{"compound": "GeSb2Se4", "system": "two-dimensional crystal, uniaxial ΔL/L_0 = +1% along the in-plane direction orthogonal to a shortest lattice vector", "method": "r²SCAN", "theoretical smallest direct gap [eV]": 0.487}
{"compound": "W2SSe3", "space_group": "No. 164", "method": "LDA", "theoretical smallest direct gap [eV]": 1.521}
{"compound": "dimagnesium silicide", "space_group": "No. 225", "method": "HSEsol", "theoretical smallest direct gap [eV]": 2.548, "experimental value": "smallest direct gap 2.17 eV"}
{"compound": "MgHgSeTe", "space_group": "Pmm2", "method": "r²SCAN", "theoretical smallest direct gap [eV]": 0.731}
{"compound": "SnMgO2", "space_group": "P4mm", "method": "optB88-vdW", "theoretical smallest direct gap [eV]": 1.944}
{"compound": "Ba2HfZrO6", "space_group": "No. 123", "system": "uniaxial ε_[001] = +2.25%, ε_⊥ = 0", "method": "HSE06@PBE", "theoretical smallest direct gap [eV]": 5.336}
{"compound": "SrPbZr2O6", "space_group": "No. 123", "method": "PW91", "theoretical smallest direct gap [eV]": 3.009}
{"compound": "ScBiO3", "space_group": "No. 194", "method": "PBEsol", "theoretical smallest direct gap [eV]": 1.738}
{"compound": "SnSiO4", "space_group": "No. 65", "system": "under biaxial strain of -1.2% in the (010) plane", "method": "GW (G₀W₀@PBE)", "theoretical smallest direct gap [eV]": 4.583}
{"compound": "Ga2B3P5", "space_group": "No. 44", "system": "+1.2% [001] uniaxial strain", "method": "PBEsol", "theoretical smallest direct gap [eV]": 0.653}
{"compound": "wurtzite ZnSe", "space_group": "P63mc", "method": "PBE+rVV10L", "theoretical smallest direct gap [eV]": 1.354, "experimental value": "band gap 2.8 eV (wurtzite)"}
{"compound": "YScBN3", "space_group": "P3m1", "method": "r2SCANh", "remark": "doubtful: the step to a band edge, which was taken from another method's bands, may not hold here", "theoretical smallest direct gap [eV]": 2.381}
{"compound": "Ge3Si", "space_group": "P-6m2", "system": "-3% uniaxial strain along [0001]", "method": "HSEsol", "theoretical smallest direct gap [eV]": 0.502}
{"compound": "InGaN2", "space_group": "No. 115", "system": "under biaxial strain of -0.5% in the (001) plane", "method": "r2SCAN+D4", "theoretical smallest direct gap [eV]": 0.684, "experimental value": "In0.5Ga0.5N (alloy, wurtzite, P63mc): band gap 1.75 eV (film, 295 K, optical absorption)"}
{"compound": "Te4Se5", "space_group": "No. 1", "system": "P1 ordered phase, 67% dissimilar pairs", "method": "PBEsol", "remark": "doubtful: the gap is so narrow that the bands may be crossed or inverted", "theoretical smallest direct gap [eV]": 0.115}
{"compound": "In2Al3As5", "space_group": "I-4m2", "system": "+1.5% shear strain between [100] and [001]", "method": "PBEsol", "theoretical smallest direct gap [eV]": 0.821}
{"compound": "caesium hexafluoronickelate(IV)", "space_group": "No. 225", "method": "HSEsol", "theoretical smallest direct gap [eV]": 4.287}
{"compound": "LiScS2", "space_group": "P3m1", "method": "vdW-DF", "theoretical smallest direct gap [eV]": 1.370}
{"compound": "AlB4N4P", "space_group": "Cm", "method": "LDA", "theoretical smallest direct gap [eV]": 1.165}
{"compound": "Al3InN4", "space_group": "Pm-3m", "method": "PBE", "theoretical smallest direct gap [eV]": 2.984}
{"compound": "In2PAs", "space_group": "No. 115", "system": "under biaxial strain of -1% in the (100) plane", "method": "GW (G₀W₀@PBE)", "theoretical smallest direct gap [eV]": 0.756}
{"compound": "Ga5P3As2", "space_group": "Imm2", "method": "PBE0+D4", "theoretical smallest direct gap [eV]": 2.822, "experimental value": "GaP0.6As0.4 (alloy, F-43m): smallest direct gap 2.16 eV (polycrystal, 1e+17 carriers per cm³, 300 K, electroreflectance)"}
{"compound": "Hf3Zr3N4O6", "space_group": "No. 8", "method": "r²SCAN", "theoretical smallest direct gap [eV]": 3.455}
{"compound": "potassium metatantalate", "space_group": "No. 148", "method": "RPBE", "theoretical smallest direct gap [eV]": 4.570, "experimental value": "KTaO3 (Pm-3m): smallest direct gap 4.35 eV (single crystal, spectroscopic ellipsometry)"}